Calculated properties

crystal  space group  system  functional  result  experimental value
MgSiO3  C2/m, monoclinic  +4.5% biaxial strain in (001), no Poisson relaxation  rigid-ion Morse (force field)  energy relative to the unstrained cell 39.12 meV/atom; mean in-plane stress, positive in tension 12.08 GPa  -
TaCo2Al  P4/mmm, tetragonal  spins antiparallel between neighbouring (001) planes  PBEsol  density of states within about 0.4 eV of the Fermi level 0.928 states/eV per atom; largest spin moment on one atom 0.000 μB; energy relative to the ferromagnetic start -5.30 meV per Co atom  TaCo2Al (Fm-3m): ordered moment = 0.75 μB (for Co)
InNbO4  Cmmm, orthorhombic  -  PBEsol  mean electron mass 0.63 m_e  -
W3MoS8  Imm2  -3% uniaxial strain along [100], other dimensions held  GFN1-xTB (tight binding)  hole mass (harmonic mean over directions) 0.775 m_e; energy relative to the unstrained cell 10.03 meV/atom; uniaxial stress, positive in tension -6.538 GPa  -
LiMg7  P-6m2, hexagonal  +0.5% (0001) biaxial strain  CHGNet 0.3.0 (machine-learned potential)  lowest optical phonon at the zone centre (negative if imaginary) 72.19 cm⁻¹  -
Mn2CuAl  Pmmm, orthorhombic  -  MACE-MPA-0 (machine-learned potential)  volume 13.0 Å³/atom  -
ScGa2AlO6  R3, rhombohedral  -  PBEsol  density 5.196 g/cm³; mean distance to the nearest neighbour 1.921 Å; lattice constant a 5.016 Å; lattice constant c 13.53 Å; mean distance from the Ga site to its 6 nearest neighbours 2.010 Å  -
HfZrS4  P-3m1, trigonal  -2.4% uniaxial deformation along [1-100], cell otherwise fixed  GLLB-SC  mean electron mass 0.57 m_e  -